[DD-RSH-CAM] MgO3Zn2 [I4/mmm], at p = 6 GPa: calculated minimum direct band gap = 5.893 eV [measured: MgO3Zn2 (alloy, P63mc): band gap = 3.99 eV (film, optical transmission)]
[hybrid DFT (HSE06)] PbO [Pmn21]: calculated minimum direct band gap = 2.762 eV [measured: PbO (P4/nmm): smallest direct gap = 2.84 eV (300 K, optical absorption)]
[hybrid DFT (HSE06)] S2TlY [R3m]: calculated minimum direct band gap = 3.321 eV
[hybrid DFT (HSE06)] Ag2ZnSiSSe3 [Cm], -2.4% biaxial strain in the (100) plane, other dimensions held: calculated minimum direct band gap = 1.820 eV, elastic strain energy = 11.71 meV atom⁻¹, ⟨σ_∥⟩ (tension positive) = -3.455 GPa
[hybrid DFT (HSE06)] chalcopyrite MgP2Si: calculated minimum direct band gap = 1.998 eV [measured: band gap = 2.03 eV (chalcopyrite, 298 K, pseudodirect, E perpendicular to c, photoconductivity)]
[DFT (r2SCAN)] AgRbS4Y2 [P-6m2]: calculated minimum direct band gap = 2.811 eV
[hybrid DFT (HSE06)] GaAl2As3 [Imm2], at 1 GPa: calculated minimum direct band gap = 2.424 eV
[hybrid DFT (HSE06)] AsCa2O7V [Cm], uniaxially strained by -0.5% along [100]: calculated minimum direct band gap = 5.380 eV
[N12-SX] tetragonal O3PbTi [P4mm], strained +1.5% in shear between [110] and [001]: calculated minimum direct band gap = 4.220 eV
[r²SCAN0] stannite Cu2GeHgTe4 [I-42m], in the Cu2HgSiTe4 lattice: calculated minimum direct band gap = 1.161 eV
[M08-HX] Pb3S2Se [Cmcm]: calculated minimum direct band gap = 3.224 eV
[PBEsol+D3(BJ)-ATM+SOC] tetragonal rutile O2Sn, (100)-plane biaxial strain: +1.5%: calculated minimum direct band gap = 0.909 eV [measured: unstrained O2Sn (rutile, P42/mnm): band gap = 3.8 eV (powder, UV-vis-NIR diffuse reflectance)]